Task: estimate the DFT (PBE) result for a two-dimensional (2D) nanosheet of BiSbSTe2.
Answer: cell parameter a 4.254 Å, average nearest-neighbor distance ⟨d_NN⟩ 2.950 Å and distance between the outermost atomic planes 7.221 Å

Task: estimate the DFT-LDA result for rhombohedral BiNbLi2O6 (space group R3).
Answer: cell parameter a 5.294 Å, length of lattice vector c 13.97 Å, crystallographic density D_x 6.051 g/cm^3 and average nearest-neighbor distance ⟨d_NN⟩ 1.999 Å

Task: estimate the DFT (PBEsol) result for monoclinic Nb2TaK3O9 (space group Cm) (+1% biaxial strain in the (001) plane).
Answer: cell parameter a 5.705 Å, lattice parameter b 17.10 Å, length of lattice vector c 3.966 Å, crystallographic density D_x 5.389 g/cm^3, average nearest-neighbor distance ⟨d_NN⟩ 2.085 Å and shortest O–neighbor distance in the first coordination shell 1.896 Å

In the lab, unstrained Mn2LaSi2 (I4/mmm) shows a = 4.108, c = 10.685 Å (diffraction).
Task: estimate the DFT (PBEsol) result for tetragonal Mn2LaSi2 (space group I4/mmm) (-3% biaxial strain in the (001) plane).
Answer: cell parameter a 3.847 Å, length of lattice vector c 10.87 Å, crystallographic density D_x 6.293 g/cm^3, average nearest-neighbor distance ⟨d_NN⟩ 2.478 Å, shortest La–neighbor distance in the first coordination shell 3.059 Å and distance from La to its farthest first-shell neighbor 3.330 Å

Q: What does DFT (PBEsol) give for triclinic SnMg4GeSi2N8 (space group P1) (-2% uniaxial strain along [001])?
A: The cell parameter a is 5.183 Å, the lattice parameter b is 5.516 Å, the length of lattice vector c is 6.504 Å, the crystallographic density D_x is 4.079 g/cm^3, the average nearest-neighbor distance ⟨d_NN⟩ is 1.865 Å and the shortest N–neighbor distance in the first coordination shell is 1.735 Å.

Task: estimate the DFT (PBE) result for monoclinic Ge2BiSb3Te8 (space group Cm) (at 3 GPa).
Answer: cell parameter a 26.16 Å, lattice parameter b 4.207 Å, length of lattice vector c 7.411 Å, crystallographic density D_x 7.124 g/cm^3, average nearest-neighbor distance ⟨d_NN⟩ 2.957 Å and shortest Bi–neighbor distance in the first coordination shell 3.035 Å

Task: estimate the DFT (PBEsol) result for hexagonal Sn3CuAu2 (space group P6_3/mcm) (+3% biaxial strain in the (0001) plane).
Answer: cell parameter a 7.587 Å, length of lattice vector c 5.308 Å, crystallographic density D_x 10.21 g/cm^3, average nearest-neighbor distance ⟨d_NN⟩ 2.690 Å and strain along the (0001) plane normal -1.572 %

Q: What does DFT (PBEsol) give for rhombohedral WTaC2 (space group R-3m)?
A: The cell parameter a is 3.107 Å, the length of lattice vector c is 15.17 Å, the crystallographic density D_x is 15.26 g/cm^3 and the average nearest-neighbor distance ⟨d_NN⟩ is 2.190 Å.

Q: What does r2SCAN meta-GGA give for tetragonal Zn6K2O7 (space group P4_2/mnm)?
A: The cell parameter a is 10.85 Å, the length of lattice vector c is 3.326 Å, the crystallographic density D_x is 4.944 g/cm^3, the average nearest-neighbor distance ⟨d_NN⟩ is 2.039 Å, the shortest Zn–neighbor distance in the first coordination shell is 1.867 Å and the distance from Zn to its farthest first-shell neighbor is 2.035 Å.

Task: estimate the DFT (PBE) result for RuCo2NiSi8 (space group C2/m) (at 6 GPa).
Answer: cell parameter a 12.71 Å, lattice parameter b 3.777 Å, length of lattice vector c 6.620 Å, crystallographic density D_x 5.322 g/cm^3, average nearest-neighbor distance ⟨d_NN⟩ 2.300 Å and shortest Ni–neighbor distance in the first coordination shell 2.312 Å

Task: estimate the DFT (PBE) result for tetragonal MnCu7As4 (space group P-42m) (at 1 GPa).
Answer: cell parameter a 5.952 Å, length of lattice vector c 5.555 Å, crystallographic density D_x 6.745 g/cm^3, average nearest-neighbor distance ⟨d_NN⟩ 2.379 Å and average first-shell bond length around the Cu site 2.712 Å

Task: estimate the DFT (PBE) result for orthorhombic Fe10Mo2Er (space group Immm).
Answer: cell parameter a 4.715 Å, lattice parameter b 8.490 Å and length of lattice vector c 8.548 Å